TiHfSe$_{2}$Te$_{2}$ [Pm] | r2SCAN+rVV10 | volume: 26.5 Å³/atom
Li8HfO6 [R-3], at 2.5 GPa | r2SCAN | hole mass (harmonic mean over directions): 1.331 m_e
V2CN [P4/mmm], at 8 GPa | LDA | density of states within about 0.2 eV of the Fermi level: 0.612 states/eV per atom | mean Fermi velocity: 4.785 10⁵ m/s
SiGe [P3m1] | PET-OMat-S (machine-learned potential) | formation energy: 0.02 eV/atom
Sn$_{2}$C$_{3}$ [R3m] | LDA | density of states within about 0.2 eV of the Fermi level: 0.154 states/eV per atom
Ba$_{2}$CaNb$_{3}$O$_{9}$ [Cmmm], uniaxially strained by +2% along [100] | PET-OMAD-S (machine-learned potential) | volume: 13.4 Å³/atom
cristobalite-type BAsO$_{4}$, under biaxial strain of +3% in the (001) plane, other dimensions fixed | PET-OMat-S (machine-learned potential) | energy relative to the unstrained cell: 6.690 meV/atom | mean in-plane stress, positive in tension: 2.864 GPa
YNbO$_{4}$ [P2$_{1}$] | PBE (remark: doubtful: it includes the strain energy of another functional's geometry) | formation energy: -3.09 eV/atom
sillimanite (Al$_{2}$SiO$_{5}$) | r2SCAN | calculated band gap: 5.96 eV [lab value: band gap 9.1 eV (single crystal, XPS valence edge plus core-level electron energy loss onset)]
GdWO4Cl [C2/m] | PBE+U | lattice constant a: 10.48 Å | lattice constant b: 7.454 Å | lattice constant c: 7.044 Å | β of the conventional cell: 107.7 ° [lab value: a = 10.322 Å (single crystal, single-crystal X-ray diffraction, on the paper's own axes)]
Y$_{4}$PTe$_{3}$ [Pm$\bar{3}$m] | PBE | shear modulus (Hill average): 32.26 GPa | Young's modulus (Hill average): 83.47 GPa | elastic constant C11: 167.2 GPa | elastic constant C12: 17.52 GPa | elastic constant C44: 16.87 GPa
Mn$_{6}$Ga$_{2}$CN [P4/mmm] | PBE | calculated band gap: 0.00 eV
PdNiSi [F$\bar{4}$3m] | PET-OMat-S (machine-learned potential) | formation energy: -0.17 eV/atom
SnGeS2 [Pm] | r2SCAN | calculated band gap: 0.50 eV
HfZr2N3 [P-3m1] | LDA | volume: 11.4 Å³/atom
MoTeSe, sheet, on the lattice of SnTeSe | PBEsol | magnetic moment: 0.58 μB/atom
marcasite-type CoSb$_{2}$ | MACE-MPA-0 (machine-learned potential) | volume: 20.7 Å³/atom
MnZnO$_{3}$ [R32], ε$_{biax}$ = +3% in the (0001) plane | LDA | largest spin moment on one atom: 2.511 μB
Na$_{2}$AgI$_{3}$ [P$\bar{3}$m1], ε$_{biax}$ = +1.6% in the (0001) plane | r2SCAN | lowest optical phonon at the zone centre (negative if imaginary): 32.62 cm⁻¹
1T-HfS$_{2}$, ε$_{biax}$ = -3% in the (0001) plane | GW (G0W0@PBE) | calculated band gap: 1.44 eV [lab value: unstrained HfS2 (P-3m1): band gap 1.9 eV]
Ni3Ag3Sn2 [Pmm2] | PET-OMat-S (machine-learned potential) | bulk modulus: 103 GPa
KNbO3 [Pm-3m], -2.25% biaxial strain in the (110) plane | PBE | calculated smallest direct gap: 2.094 eV
MoNi [P4/mmm] | PET-OMat-S (machine-learned potential) | shear modulus (Hill average): 89.38 GPa | Young's modulus (Hill average): 237.3 GPa | elastic constant C11: 403.1 GPa | elastic constant C12: 102.2 GPa | elastic constant C13: 194.8 GPa | elastic constant C33: 275.1 GPa
Mn2FeCo [P4/mmm] | PBE | volume: 11.4 Å³/atom
ZrMoS$_{8}$ [P422] | SevenNet-l3i5 (machine-learned potential) | elastic constant C44: 24.97 GPa | Poisson's ratio (Hill average): 0.286 | longitudinal speed of sound in a polycrystal: 4.788 km/s | transverse speed of sound in a polycrystal: 2.621 km/s | elastic Debye temperature: 321.9 K
In3BP2As2 [Pmm2] | r2SCAN | formation energy: -0.14 eV/atom
Cu$_{2}$PbO$_{2}$ [C2/c] | PBE+U | calculated smallest direct gap: 1.234 eV [lab value: band gap 1.7 eV (powder, optical measurement)]
TiMoNb$_{3}$Ru$_{5}$ [Pm], uniaxially strained by +1% along [100] | PBE | density of states within about 0.2 eV of the Fermi level: 0.705 states/eV per atom | energy relative to the unstrained cell: 1.159 meV/atom | uniaxial stress, positive in tension: 2.307 GPa
AgNiAsI [R3m] | PBE | density: 6.830 g/cm³ | mean distance to the nearest neighbour: 2.596 Å | lattice constant a: 3.799 Å | lattice constant c: 21.49 Å | mean distance from the I site to its 4 nearest neighbours: 2.734 Å
SnGeTe2 [R3m], -1% biaxial strain in the (0001) plane | PBEsol | energy relative to the unstrained cell: 1.530 meV/atom | mean in-plane stress, positive in tension: -0.827 GPa
PbSiCSn [P3m1], at 2 GPa | rev-vdW-DF2 | density of states within about 0.4 eV of the Fermi level: 0.349 states/eV per atom
Tl5AgSe3 [P-62m] | PBE | volume: 32.8 Å³/atom